First-principles data

crystal; space group; system; theory; remark; result; expt.
double perovskite Sr2CaMoO6; -; Li_Ca; r2SCAN with HSE06 band edges; -; "no-phonon line energy for electron trapping by the defect in charge state 0 2.65 eV; E_rel (e⁻ capture at q = 0) 1.34 eV; ⟨ħω⟩ (e⁻ capture, initial q = 0) 47 meV; lower bound on the Huang–Rhys factor S for electron capture in charge state 0 28.5; classical electron capture barrier ΔEb (initial charge 0) 0.32 eV; emission peak energy for radiative electron capture in charge state 0 1.31 eV"; -
2H-TaSe2; P63/mmc; -; r2SCAN+rVV10; -; mean atomic volume 22.5 Å^3/atom; volume 21.58 Å³/atom (diffraction)
InOF (indium oxyfluoride); Fddd, no. 70; (011) slab, terminated by half a plane of F, with O beneath; r²SCAN; -; theoretical surface electronic gap 2.14 eV; -
tetragonal gadolinium niobate; -; (112) slab, O-terminated, with 2 O beneath; r²SCAN; -; γ_surf 1.15 J/m^2; -
antiperovskite Co3CuN; -; (111) slab, terminated by half a plane of N, with Co3Cu beneath; r²SCAN; -; outward relaxation of surface N atoms relative to the slab center -0.09 Å; -
monoclinic CoGe; C2/m; (510) surface, ending in Ge over Ge and 4 Co; r²SCAN; -; γ_surf 1.70 J/m^2; -
G-phase Ti6Ni16Si7; -; gallium dissolved at low concentration; r²SCAN; it replaces Si; "solution energy E_sol at solute saturation 0.30 eV; change in volume on solute incorporation 3.0 Å³ per solute atom"; -
ErTiSi; P4/nmm, no. 129; (101) slab, terminated by half a plane of Si, with Ti beneath; r²SCAN; -; outward relaxation of surface Si atoms relative to the slab center -0.18 Å; -
HgBeS2; Pna21, no. 33; H_i, Δμ at the growth limit of lowest defect ΔHf; r2SCAN with HSE06 band edges; further charges may be stable; ΔHf (EF = E_VBM + Eg/2) 1.24 eV; -
wurtzite gallium nitride; P63mc, no. 186; Ca_Ga–F_N center; r²SCAN; -; "E_rel (lowest found at r = 3.23 Å, q = +1, zero at the nearest pair) 0.99 eV; E_rel (lowest found at r = 3.73 Å, q = +1, zero at the nearest pair) 1.17 eV; E_rel (lowest found at r = 3.74 Å, q = +1, zero at the nearest pair) 1.20 eV; E_rel (lowest found at r = 4.54 Å, q = +1, zero at the nearest pair) 1.21 eV"; -
anhydrite (calcium sulfate); Cmcm, no. 63; C_O, 8f lattice site located at 0, 0.2, 0.58; r2SCAN with HSE06 band edges; -; emission linewidth at 300 K for electron capture by the +1 charge state 0.80 eV; -
GaCrTeO6; P42nm, no. 102; (101) slab, O-terminated, with Cr beneath and, on the other side, O-terminated, with Ga beneath; r2SCAN+U; -; "average surface energy 1.51 J/m^2; E − E_VBM of occupied surface states 0.46 eV; mean tensile surface stress averaged over in-plane directions -0.5 N/m"; -